crystal, symmetry, case, method, result, lab value
hexagonal Pb2BaBr3I3, P-6, -, DFT-r2SCAN, S-wave velocity of the polycrystalline material 1.421 km/s; Debye temperature derived from elastic moduli 146.0 K, -
hexagonal perovskite Nb4Ba5O15, -, -, B3PW91, calculated largest spacing between adjacent energy levels near the Fermi level 4.534 eV; calculated E_LUMO − E_HOMO 4.534 eV, "optical gap 3.91 eV (at an unstated temperature, from the onset of diffuse reflectance, on a powder)"
hexagonal lithium borocarbide, P6_3/mmc, -, DFT-r2SCAN, cell volume per atom 7.6 A^3/atom, -
rhombohedral Fe3Ti2Sb2, R3m, -, DFT-HSE06, calculated largest spacing between adjacent energy levels near the Fermi level 1.736 eV; calculated E_LUMO − E_HOMO 1.736 eV, -
cubic InPd4Sr, F-43m, "K dopant on a Sr site, 12.5% K-doped", BLYP, electronic DOS in a window of about ±0.4 eV centered on the Fermi energy 0.449 states/eV per atom, -
monoclinic Cs2AsP2, C2/m, -, AM05, cell volume per atom 37.7 A^3/atom, -
orthorhombic dicopper tin trisulfide, Fdd2, "(010) face, d_slab = 11.4 Å", HISS, calculated Eg^dir 1.352 eV, -
Mg3Pt12Ge, P4/mmm, -, DFT-PBEsol, electronic DOS in a window of about ±0.4 eV centered on the Fermi energy 0.681 states/eV per atom, -